First-principles data

At the r2SCAN level, orthorhombic MgIr₃ (space group Imm2) (-0.75% equibiaxial strain in (001)) shows a calculated band gap of 0.00 eV.
According to mBEEF, monoclinic BaSr₃Mg₂As₂P₂ (space group Cm) has a calculated band gap of 1.62 eV.
At the r2SCAN50 level, Ga4P3Sb (space group P-43m) shows a calculated band gap of 3.08 eV.
According to PBEsol, monoclinic WCu₅ (space group C2/m) has a calculated band gap of 0.00 eV.
At the WC level, trigonal Zr₆N₂O (space group P-31m) shows a calculated band gap of 0.00 eV.
At the HSE06 level, MnZnO2 (space group P-4m2) (remark: doubtful) shows a calculated band gap of 0.82 eV.
According to PBEsol, KCl2 (space group C2/m) has a calculated band gap of 2.71 eV.
According to HSE06+D3(BJ), hexagonal ErHBr₂ (space group P6₃/mmc) has a calculated band gap of 0.00 eV.
According to LDA, rhombohedral CdPb₃Se₃Te (space group R3m) has a calculated band gap of 0.79 eV.
At the HSE06 level, orthorhombic In₃PAs₂ (space group Pmm2) shows a calculated band gap of 0.66 eV. Experimentally, In3PAs2 (alloy, F-43m) has a band gap of 0.7 eV (0 K, transmission edge and photoluminescence).
At the HSE03 level, Au8Al (space group I4/mmm) shows a calculated band gap of 0.00 eV.
According to r2SCAN+SOC, Ta3HfC4 (space group Pmmm) has a calculated band gap of 0.00 eV.